Task: estimate the MACE-MPA-0 (machine-learned potential) result for K2Ag2TiS4 (C2).
Answer: highest zone-centre vibration of the computed cell 454.7 cm⁻¹ and energy relative to the C222 order with 100% unlike pairs 81.92 meV/atom

Task: estimate the MN15-L result for NaAlSe2 (I-42d).
Answer: hole mass (harmonic mean over directions) 0.654 m_e

Q: What does GGA-PBEsol give for BaSrGa6AlIn (Imm2) (+2% biaxial strain in the (010) plane)?
A: The volume is 23 Å³ per atom.

Task: estimate the DFT-LDA result for NaLiZnSe2 (P3m1) (remark: doubtful: it includes the strain energy of another functional's geometry).
Answer: formation energy -1.0 eV per atom

Q: What does OFR2 give for MgPb3S2Se2 (R3m)?
A: The hole mass (harmonic mean over directions) is 0.197 m_e.

Task: estimate the GFN1-xTB (tight binding) result for ordered In0.25Al0.75P (Amm2) (+2% biaxial strain in the (100) plane, other dimensions held).
Answer: energy relative to the unstrained cell 8.716 meV/atom and mean in-plane stress, positive in tension 2.942 GPa

Task: estimate the r²SCAN result for antiperovskite Co4N (+2.25% biaxial strain in the (001) plane).
Answer: density of states within about 0.2 eV of the Fermi level 0.951 states/eV per atom, spin polarisation near the Fermi level -79.39 %, largest spin moment on one atom 2.101 μB, energy relative to the unstrained cell 13.53 meV/atom and mean in-plane stress, positive in tension 9.219 GPa
As measured, Co4N (Pm-3m) has an ordered moment of 1.75 μB (film, for Co, 17 K, polarised neutron reflectivity at 0.5 T).

Q: What does HSE give for MnBr2 (C2/m)?
A: The largest spin moment on one atom is 4.665 μB.
In the lab, MnBr2 (trigonal, P-3m1) shows an ordered moment of 5 μB (for Mn, 1.35 K).

Q: What does GGA-PBEsol give for Gd2C (R-3m) (-3% uniaxial strain along [0001], other dimensions held)?
A: The mean distance to the nearest neighbour is 2.462 Å, the shortest distance from C to its first shell of neighbours is 2.462 Å and the longest distance from C to its first shell of neighbours is 2.462 Å.

Task: estimate the HSE result for PbHfSiO5 (C2/c) (-1.5% biaxial strain in the (100) plane).
Answer: calculated smallest direct gap 4.857 eV and hole mass (harmonic mean over directions) 1.016 m_e

Task: estimate the GGA-PBEsol result for Pb2AlNbO6 (Fm-3m).
Answer: volume 12 Å³ per atom

Task: estimate the GGA-PBEsol result for Y4Ir3Au (P4/mmm) (+2% uniaxial strain along [100]).
Answer: calculated band gap 0.0 eV

Task: estimate the optB88-vdW result for ordered Hf0.75Ti0.25RhSi (Pm) (remark: doubtful: it includes the strain energy of another functional's geometry).
Answer: formation energy -1.0 eV per atom

Task: estimate the r²SCAN result for PuRu2Si2 (Fmmm) (+2.4% biaxial strain in the (001) plane) (remark: not the ground state; doubtful: the cell isn't fully relaxed).
Answer: volume 17 Å³ per atom

Q: What does GGA-PBEsol give for Ba2ZrS2Te2 (I4/mmm)?
A: The lowest optical phonon at the zone centre (negative if imaginary) is 50.83 cm⁻¹.

Task: estimate the GGA-PBEsol result for Mo4IrCoSi2 (P-4m2).
Answer: lowest optical phonon at the zone centre (negative if imaginary) 58.97 cm⁻¹

Task: estimate the r²SCAN result for NaSrPbNbO6 (F-43m).
Answer: electron effective mass 0.29 electron masses

Task: estimate the DFT-LDA result for C24H20Si (P-421c) (+0.5% biaxial strain in the (110) plane).
Answer: calculated smallest direct gap 4.088 eV

Q: What does r²SCAN give for Sb2S2Se (Immm)?
A: The volume is 27 Å³ per atom.

Task: estimate the HSE result for ordered K0.2Na0.8I (Immm).
Answer: formation energy -1.5 eV per atom

Q: What does HSE give for Y5CoAg4 (P4/mmm) (remark: doubtful: it includes the strain energy of another functional's geometry)?
A: The formation energy is -0.3 eV per atom.

Q: What does HSE give for K2TaNbO6 (Fm-3m)?
A: The calculated band gap is 3.1 eV.
Experimentally, KTa0.5Nb0.5O3 (alloy) has a band gap of 3.6 eV.

Q: What does r²SCAN give for La4GeAsTe2 (P2/m) (-0.5% biaxial strain in the (010) plane)?
A: The density of states within about 0.2 eV of the Fermi level is 0.324 states/eV per atom, the energy relative to the unstrained cell is 0.577 meV/atom and the mean in-plane stress, positive in tension is -0.587 GPa.

Task: estimate the GGA-PBEsol result for YAlGeO5 (Pbam) (+4.5% biaxial strain in the (010) plane, other dimensions held) (remark: doubtful).
Answer: hole mass (harmonic mean over directions) 1.526 m_e